Calculated properties

Crystal & Symmetry & Case & Functional & Remark & Result & lab value \\
\hline
LiGaS2 & R-3m & - & DFT (PBEsol) & - & shear modulus (VRH average) 42.68 GPa; E_VRH 104.2 GPa; elastic stiffness constant C11 148.3 GPa; elastic stiffness constant C12 44.75 GPa; elastic stiffness constant C13 23.72 GPa & - \\
Heusler MgNi2In & Fm-3m & +0.75% biaxial strain in the (001) plane & DFT (PBEsol) & doubtful: it includes the strain energy of another functional's geometry & strain energy E_s 1.577 meV/atom & - \\
ordered W0.5Mo0.5N & P-3m1 & - & PET-MAD-S 1.6 (machine-learned potential) & doubtful: the cells may differ in a second way, such as a distortion that only some of them made, so their differences needn't come from the stated change & cell volume per atom 10.0 Å^3/atom & - \\
Ba2PbSnO6 & P4/mmm & - & optB88-vdW & - & calculated E_g 0.00 eV & - \\
fcc Cu & - & - & DFT-LDA & - & cell volume per atom 10.9 Å^3/atom & volume = 11.49 Å³/atom (180 K, diffraction) \\
MnFe2Ni3 & P2/m & - & DFT (PBEsol) & - & lattice parameter a 4.318 angstrom; cell length b 2.463 angstrom; length of lattice vector c 6.081 angstrom; theoretical density 8.801 g/cc; mean nearest-neighbor separation 2.449 angstrom; β angle of the conventional unit cell 90.62 deg & - \\
BaSnO2 & P4mm & - & rev-vdW-DF2 & - & theoretical density 6.471 g/cc; mean nearest-neighbor separation 2.354 angstrom; lattice parameter a 4.317 angstrom; length of lattice vector c 3.966 angstrom; Ba-site bond length averaged over the 4 nearest neighbours 2.690 angstrom & - \\
Mn2GeO5 & Cmc21 & - & r2SCAN meta-GGA & - & magnetization M 1.00 μB/atom & - \\
NbMnN & I41md & - & PET-OMat-S (machine-learned potential) & doubtful: it relaxed to a cell whose proportions differ from the given one's by over 8% & lowest zone-centre optic mode frequency (negative when imaginary) 114.5 cm⁻¹ & - \\
cubic SrSnO3 & Pm-3m & - & DFT (PBEsol) & - & CBM effective mass 0.20 mₑ & - \\
ordered Mg0.5Zn0.5O & Cm & 56% unlike-species pairs, Cm ordering & rigid-ion Morse (force field) & - & cell volume per atom 11.8 Å^3/atom & - \\
SnPtS4 & P3m1 & - & SevenNet-l3i5 (machine-learned potential) & doubtful: it includes the strain energy of another functional's geometry & ΔE_f -0.34 eV/atom & - \\
Al2PAs & R3m & -0.5% uniaxial strain along [1-100] & HSE06@PBE & - & calculated direct gap E_g,dir 2.978 eV & - \\
VSeTe & - & sheet & DFT (PBEsol) & - & valence band maximum below the vacuum level 5.30 eV & - \\
CaGeS2 & R-3m & - & DFT (PBEsol) & without LO-TO splitting & highest-frequency Γ mode without LO–TO splitting 259 cm⁻¹ & - \\
HfTi5C3N3 & Cm & biaxial ε_∥ = +3.6%, (100) plane & PET-MAD-S 1.6 (machine-learned potential) & - & strain energy E_s 44.53 meV/atom; average in-plane stress (tensile positive) 17.60 GPa & - \\
WSe3 & P4/nmm & - & PET-OMAD-S (machine-learned potential) & doubtful: it relaxed to a cell whose proportions differ from the given one's by over 8% & lowest zone-centre optic mode frequency (negative when imaginary) -57.54 cm⁻¹ & - \\
BaSr2Sn3O9 & P4/mmm & -1.5% biaxial strain in the (001) plane & rigid-ion Morse (force field) & - & strain energy E_s 6.319 meV/atom; average in-plane stress (tensile positive) -5.101 GPa & - \\
SrRuO3 & I4/mcm & - & PBE+rVV10L & - & density of states within about 0.2 eV of the Fermi energy 0.464 states/eV per atom; spin polarisation near the Fermi level -26.91 %; highest spin magnetic moment among all atomic sites 1.228 Bohr magnetons & SrRuO3 (Pnma): ordered moment = 1.4 μB (for Ru, neutron powder diffraction) \\
ScGa4Al3N8 & Pm & - & DFT (PBEsol) & - & CBM effective mass 0.25 mₑ & - \\
ilmenite-type AgSbO3 & - & - & r2SCAN meta-GGA & - & cell volume per atom 13.8 Å^3/atom & AgSbO3 (Fd-3m): volume = 13.44 Å³/atom (298 K, diffraction) \\
NaAgCl2 & P3m1 & - & PET-MAD-S 1.6 (machine-learned potential) & - & ΔE_f -1.37 eV/atom & - \\
ordered InP0.5As0.5 & P-4m2 & under uniaxial strain of +2.25% in the [001] direction & r2SCAN meta-GGA & - & cell volume per atom 27.3 Å^3/atom & - \\
MoO2 & I41md & - & DFT (PBE) & - & calculated E_g 0.00 eV & - \\